Calculations on aluminum orthotantalate (#36) with GGA-PBE (remark: doubtful: the result may have an error that comes from the set-up or the analysis) yield an Al-site bond length averaged over the 7 nearest neighbours of 2.237 angstrom.

Calculations on a two-dimensional (2D) nanosheet of cadmium diiodide (+1% biaxial strain in its plane) with GGA-PBEsol yield a lowest Γ-point phonon frequency excluding acoustic modes (imaginary reported as negative) of 51.44 cm-1.

Calculations on the iron nickel chromium oxide Fe$_{3}$NiCr$_{8}$O$_{16}$ (#1) with PBE+U yield a ΔH$_{f}$ of -2.14 eV per atom.

Calculations on hexagonal lanthanum sesquioxide (+2.25% biaxial strain in the (0001) plane) with PBE+D3(BJ) yield a cell volume per atom of 16.8 Å³/atom. Experimentally, unstrained La2O3 (Ia-3) has a volume of 18.62 Å³/atom (diffraction).

With r²SCAN, we obtain for TaCo (Pm-3m) a cell volume per atom of 14.6 Å³/atom.

With PBE+D3(BJ), we obtain for the tungsten molybdenum selenide W$_{3}$MoSe$_{8}$ (#63) a ΔH$_{f}$ of -0.59 eV per atom.

Calculations on the zirconium hafnium oxide ZrHf$_{3}$O$_{8}$ (#65) with GGA-PBE yield a first-shell O bond distance (max.) of 2.117 angstrom.

Calculations on the indium aluminum antimonide InAl$_{3}$Sb$_{4}$ (#160) (on the lattice of InGa3Sb4) with HSEsol yield a theoretical minimum direct energy gap of 1.572 eV.

Calculations on a sheet of HfSSe (+1.6% uniaxial strain along a shortest lattice vector) with HSE yield a theoretical electronic band gap of 1.54 eV.

Calculations on Ta$_{5}$C$_{2}$N$_{3}$ (#166) (at 8 GPa) with GGA-PBEsol yield a cell volume per atom of 10.5 Å³/atom.

Calculations on α-NaH$_{2}$N (#70) (+3% uniaxial strain along [001]) with PET-OMAD-S (machine-learned potential) yield a cell volume per atom of 11.6 Å³/atom. Experiment gives unstrained NaH2N (Fddd) a volume of 11.79 Å³/atom (diffraction).

With GGA-PBE, we obtain for the cadmium zirconium nitride CdZrN$_{2}$ (#166) a cell parameter a of 3.339 angstrom, a c lattice constant of 16.34 angstrom, a mass density of 7.314 g cm⁻³ and a mean distance to the closest neighbouring atom of 2.304 angstrom.